Simulation summary

We ran PET-OMAD-S (machine-learned potential) on TaWC2 (space group P4/mmm) (-1.5% biaxial strain in the (001) plane) (remark: without LO-TO splitting) and found that its highest zone-center phonon is 633 cm-1. When MoTe2 (space group P21/m) (+1.5% biaxial strain in the (001) plane) is calculated with PBE+D3(BJ), the volume is 25 Å³/atom. Experiment gives unstrained MoTe2 (P63/mmc) a volume of 24.96 Å³/atom (diffraction). We ran rev-vdW-DF2 on Ge₄S₂SeTe (space group Pm, monoclinic) and found that its lattice constant a is 4.457 Å, its lattice constant b is 3.864 Å, its lattice constant c is 10.93 Å, its density is 4.949 g/cm³, its mean distance to the nearest neighbour is 2.506 Å and its β of the conventional cell is 90.15 °. When BiBr (space group C2/m) (on the lattice of BiI) is calculated with r2SCAN0, the calculated smallest direct gap is 1.908 eV. When wurtzite AlSb (space group P63mc) (+1.6% biaxial strain in the (0001) plane) is calculated with PBEsol, the energy relative to the unstrained cell is 5.366 meV/atom and the mean in-plane stress, positive in tension is 1.819 GPa. We ran PET-MAD-S 1.6 (machine-learned potential) on PdIr₂ (space group I4/mmm, tetragonal) (-3% [001] uniaxial strain) and found that its energy relative to the unstrained cell is 11.40 meV/atom and its uniaxial stress, positive in tension is -8.181 GPa. We ran PBE on NiCoTiSi₆ (space group P3m1, trigonal) (+2% [112̄0] uniaxial strain) and found that its calculated band gap is 0.0 eV. We ran PBEsol on Pb4SSe2Te (space group Cm) (-0.75% biaxial strain in the (100) plane) (remark: doubtful: the gap is so narrow that the bands may be inverted) and found that its electron effective mass is 0.11 m_e. When Ag2BiNbO6 (space group R-3) is calculated with PBE (remark: doubtful), the lattice constant c is 14.23 Å and the mean distance from the Bi site to its 6 nearest neighbours is 2.158 Å. When Sc₃BiO₆ (space group R3, rhombohedral) is calculated with SevenNet-0+D3(BJ) (machine-learned potential), the formation energy is -3.1 eV/atom. We ran PBE on Ge₃SiO₈ (space group P2/m, monoclinic) (ε_biax = +2% in the (100) plane) and found that its hole mass (harmonic mean over directions) is 1.634 m_e, its energy relative to the unstrained cell is 9.364 meV/atom and its mean in-plane stress, positive in tension is 8.185 GPa. We ran GFN1-xTB (tight binding) on Ge₃C₅ (space group Cm, monoclinic) and found that its volume is 13 Å³/atom. When Hf₄Se₅Te₃ (space group Cm, monoclinic) (Cm atomic arrangement with 54% mixed pairs) is calculated with RPBE, the density of states within about 0.4 eV of the Fermi level is 0.179 states/eV per atom. When Mg₄SSe₃ (space group R3m, rhombohedral) is calculated with PBE, the lattice constant a is 4.184 Å, the lattice constant c is 41.06 Å, the density is 2.930 g/cm³ and the mean distance to the nearest neighbour is 2.543 Å. When Cu₆PtCo (space group P6̄m2, hexagonal) is calculated with MACE-MPA-0 (machine-learned potential), the lowest optical phonon at the zone centre (negative if imaginary) is 86.25 cm⁻¹. When Mo₃ZrN₄ (space group P3̄m1, trigonal) is calculated with LDA, the density of states within about 0.2 eV of the Fermi level is 0.389 states/eV per atom. We ran PET-OMAD-S (machine-learned potential) on cubic antiperovskite K₃OCl and found that its volume is 27 Å³/atom. When Ta₆ZrC₇ (space group R3̄m, rhombohedral) (ε_biax = -1.5% in the (0001) plane) is calculated with PBEsol, the density of states within about 0.4 eV of the Fermi level is 0.292 states/eV per atom, the energy relative to the unstrained cell is 10.29 meV/atom and the mean in-plane stress, positive in tension is -10.00 GPa. When CSi₃ (space group P3m1, trigonal) (ε_biax = -1% in the (0001) plane) is calculated with SevenNet-0 (machine-learned potential), the energy relative to the unstrained cell is 0.926 meV/atom and the mean in-plane stress, positive in tension is -1.006 GPa. When diamond cubic Si (space group Fd-3m) is calculated with GW (G₀W₀@PBE), the calculated band gap is 1.1 eV. As measured, Si (Fd-3m) has a band gap of 1.1 eV (diamond structure, 0 K). We ran HSEsol on FeAlSr₂O₆ (space group P4/mmm, tetragonal) and found that its magnetic moment is 0.3 μB/atom. When AlGaSc₂O₆ (space group P6̄m2, hexagonal) is calculated with SevenNet-0 (machine-learned potential), the shear modulus (Hill average) is 85.88 GPa, the Young's modulus (Hill average) is 222.6 GPa, the elastic constant C11 is 280.9 GPa, the elastic constant C12 is 138.8 GPa, the elastic constant C13 is 130.3 GPa and the elastic constant C33 is 276.4 GPa. When beta-Zr₂N₂S (+3% [11̄00] uniaxial strain) is calculated with HSE06@PBE, the calculated band gap is 1.7 eV. Measurements on Zr2N2S (P63/mmc) find an optical gap of 2.9 eV (film, nanostructure, 99 nm, ellipsometry). We ran LDA on Cd5Hg3S7Se (space group R3m) and found that its volume is 25 Å³/atom. When a 2D sheet of NbS₂ (isotropic in-plane strain of +3%) is calculated with PBE, the density of states at the Fermi level is 1.137 states/eV per atom, the energy relative to the unstrained cell is 24.51 meV/atom and the mean in-plane stress, positive in tension is 3.787 N/m. We ran PET-OMat-S (machine-learned potential) on ZrHf₃O₈ (space group P4̄m2, tetragonal) ((100) in-plane biaxial strain of +1.5%, no out-of-plane cell relaxation) and found that its energy relative to the unstrained cell is 5.539 meV/atom and its mean in-plane stress, positive in tension is 5.014 GPa. When Sn₂PbBaO₆ (space group Pmm2, orthorhombic) is calculated with PBE, the electron effective mass is 0.22 m_e. When cubic double perovskite AlSr₂SbO₆ (15 GPa) is calculated with PBE (remark: doubtful), the hole mass (harmonic mean over directions) is 0.919 m_e. When anatase-type SnO₂ is calculated with MS2, the calculated band gap is 1.7 eV. Measurements on SnO2 (rutile, P42/mnm) find a band gap of 3.8 eV (powder, UV-vis-NIR diffuse reflectance). When MnAuKS₂ (space group I4̄m2, tetragonal) is calculated with SCAN (remark: not the ground state), the hole mass (harmonic mean over directions) is 1.511 m_e and the largest spin moment on one atom is 4.316 μB. When Hg₃Ta (space group Pm3̄m, cubic) is calculated with SevenNet-0 (machine-learned potential), the volume is 21 Å³/atom. We ran LDA on W2Re2Se7Te (space group Pm) (+3% uniaxial strain along [100]) and found that its density of states within about 0.4 eV of the Fermi level is 0.169 states/eV per atom.